DFT results

formula & space group & system & functional & remark & result & experimental value \\
\hline
CaF2-type PtAl$_2$ & - & (110) surface plane, slab thickness = 8.4 Å & PW91 & doubtful & mean density of states in a window of roughly ±0.2 eV centred on E$_F$ 0.448 states/eV per atom & - \\
Au & Im-3m & (110) surface, 4.6 Å film & PBE+rVV10L & - & electron work function 5.4 eV & Au (fcc, Fm-3m): work function = 5.37 eV ((110) face) \\
Hg2AsI & R3m & - & GGA-PBEsol & - & formation energy -0.1 eV per atom & - \\
Hf$_3$S$_5$Te & R3, rhombohedral & freestanding sheet, 1L & LDA & - & electron affinity 5.3 eV & - \\
MnZnO$_2$ & P$\bar{6}$m2, hexagonal & (11$\bar{2}$0) surface plane, slab thickness = 5.3 Å & GGA-PBEsol & not the ground state & mean density of states in a window of roughly ±0.2 eV centred on E$_F$ 0.185 states/eV per atom; near-E$_F$ spin polarization 64.63 %; largest atomic spin magnetic moment 4.235 μB & - \\
MgAl$_2$ & - & thin (0001)-oriented layer, approx. thickness: 7 Å, orientation: {111} (parent cubic basis), substitution: Cd for outermost Al & GGA-PBEsol & doubtful & mean density of states in a window of roughly ±0.2 eV centred on E$_F$ 0.353 states/eV per atom & - \\
Zn$_3$S$_2$Se & Imm2, orthorhombic & (010) surface plane, slab thickness = 11.6 Å & PBEsol+U & - & computed bandgap energy 2.3 eV & - \\
PdSeS & P21/c & neutral Se-on-Pd antisite (site 1 of 2), 24-atom cell, from the pure elements & rVV10 & - & defect formation enthalpy ΔH$_f$ 1.5 eV & - \\
TaWSe$_2$Te$_2$ & P3m1, trigonal & - & revTPSS & - & mean density of states in a window of roughly ±0.4 eV centred on E$_F$ 0.424 states/eV per atom & - \\
GeSiCSn & P3m1 & neutral Sn vacancy, 36-atom cell & GGA-PBEsol & - & average outward breathing displacement of the defect's nearest neighbours 0.328 Å; largest displacement magnitude among host-lattice atoms 0.458 Å & - \\
OsCrSb3As & Pm & - & GGA-PBEsol & - & mean density of states in a window of roughly ±0.4 eV centred on E$_F$ 0.345 states/eV per atom; near-E$_F$ spin polarization -53.36 %; largest atomic spin magnetic moment 1.990 μB & - \\
Li$_2$TiF$_6$ & P4$_2$/mnm, tetragonal & (001) surface plane, slab thickness = 13.6 Å & GGA-PBE & - & electron affinity 3.8 eV & - \\